Li2InAlSe4 (I-4) was studied in vdW-DF3-opt2, where its hole mass (harmonic mean over directions) equals 0.592 m_e. Ni2GeSb (P-6m2) was studied in TM, where its computed band gap equals 0.00 eV. Within HSE12s, matlockite-type BaFCl (P4/nmm) is found to have a lowest optical phonon at the zone centre (negative if imaginary) of 81.65 cm⁻¹. Ag2Rh3Zn (P4/mmm) (fixed Ag2Cu3Zn cell) was studied in r2SCAN meta-GGA, where its density of states within about 0.2 eV of the Fermi level equals 1.086 states/eV per atom, its spin polarisation near the Fermi level equals -37.63 % and its largest spin moment on one atom equals 0.800 μB. Within r2SCAN+D3(BJ), BaSrO2 (P4/mmm) is found to have a highest zone-centre vibration of the computed cell of 384.0 cm⁻¹. Within DFT-LDA, Hf2VSe4Te2 (P3m1) is found to have a computed band gap of 0.00 eV. In2S3 (diindium trisulfide) (C2/m) was studied in r2SCAN+D3(BJ), where its volume equals 27.0 Å³ per atom. When In2S3 (R-3c) is measured, the volume is 21.83 Å³/atom (diffraction). Within r2SCAN meta-GGA, YLuH4 (P4/mmm) (1:1 superlattice) is found to have a density of 6.718 g/cm³, a mean distance to the nearest neighbour of 2.186 Å, a lattice constant a of 3.600 Å, a lattice constant c of 5.111 Å, a mean distance from Lu to its 8 nearest neighbours of 2.176 Å and a mean distance from Y to its 8 nearest neighbours of 2.240 Å. Al2BP3 (I-4m2) (shear strain of +2.25% between the [001] and [110] directions) was studied in PBEsol+D3(BJ), where its energy relative to the unstrained cell equals 1.765 meV/atom and its shear stress equals 1.494 GPa. Within RS-DDH, ordered Mg0.5Zn0.5S (P3m1) is found to have a computed band gap of 4.14 eV. Within PBEsol+U, Mg3ZnS3Te (R3m) is found to have a mean electron mass of 0.26 electron masses. Within HSE06 hybrid DFT, Cu2Ga2STe3 (C2) ((001) biaxial strain, ε = +1%) is found to have a lowest optical phonon at the zone centre (negative if imaginary) of 61.99 cm⁻¹. Within WC, Mg3ZnO4 (P4/mmm) (remark: doubtful: it includes the strain energy of another functional's geometry) is found to have an energy of formation of -2.43 eV per atom. Within rVV10, Zr3S2Se4 (P3m1) is found to have an elastic constant C13 of 11.71 GPa, an elastic constant C33 of 43.57 GPa, an elastic constant C44 of 10.58 GPa and a Poisson's ratio (Hill average) of 0.242. Within WC, Pt5In (P2/m) is found to have a density of states within about 0.4 eV of the Fermi level of 0.852 states/eV per atom. Within r2SCAN meta-GGA, ScIrCoIn (F-43m) is found to have an energy of formation of -0.47 eV per atom.